Calculated properties

r²SCAN run on CuAu-ordered Ga2SbAs (P-4m2) finished: atomic volume = 25.7 Å3/atom
rigid-ion Morse (force field) run on MgZn3O4 (Pmm2), +1.5% biaxial strain in the (001) plane, other dimensions held finished: E(ε) − E(0) = 4.685 meV per atom, average in-plane normal stress (+ tensile, − compressive) = 4.103 GPa
GGA-PBEsol run on AuAlTe2 (P3m1) finished: ΔHf = -0.13 eV per atom
GGA-PBEsol run on Ta2Se5 (Cmmm) (remark: without LO-TO splitting) finished: top zone-centre optical mode = 252 1/cm
LDA run on Y2Bi2PCl (P3m1) (remark: doubtful: it includes the strain energy of another functional's geometry) finished: ΔHf = -0.79 eV per atom
MACE-MPA-0 (machine-learned potential) run on ScYAl2O6 (Fm-3m) finished: atomic volume = 9.9 Å3/atom
r²SCAN run on BaLiAgGeSe4 (I-4), +1% uniaxial strain along [001] (remark: doubtful) finished: total (electronic + ionic) dielectric constant = 10.2
SevenNet-l3i5 (machine-learned potential) run on HfWGa6 (C2/m) finished: bulk modulus B = 112 GPa
GGA-PBE run on Mn3Co2Ni (P-3m1) finished: ΔHf = -0.02 eV per atom
GGA-PBE run on InCrV2O8 (C2/m), -3% biaxial strain in the (001) plane finished: largest local magnetic moment (spin contribution) = 2.828 μ_B
GGA-PBEsol run on Mn2ReCSn (P4/mmm), +0.5% biaxial strain in the (001) plane finished: net magnetization = 0.53 Bohr magnetons per atom
MACE-MPA-0 (machine-learned potential) run on HgIn (R-3m) finished: atomic volume = 27.1 Å3/atom; vs experiment: volume 24.34 Å³/atom (diffraction)
MACE-MPA-0 (machine-learned potential) run on aluminum tantalate (Cmmm) finished: atomic volume = 10.6 Å3/atom; vs experiment: AlTaO4 (C2/m): volume 11.73 Å³/atom (diffraction)
CHGNet 0.3.0+D3(BJ) (machine-learned potential) run on InAlN2 (P3m1), +1.6% biaxial strain in the (0001) plane finished: E(ε) − E(0) = 5.345 meV per atom, average in-plane normal stress (+ tensile, − compressive) = 4.030 GPa
GGA-PBEsol run on lead hafnate (Amm2) finished: energy relative to the Pm-3m phase = -28.37 meV per atom
GW (G0W0 from PBE) run on SnGeSeTe (Pmn21) finished: calculated band gap Eg = 0.51 eV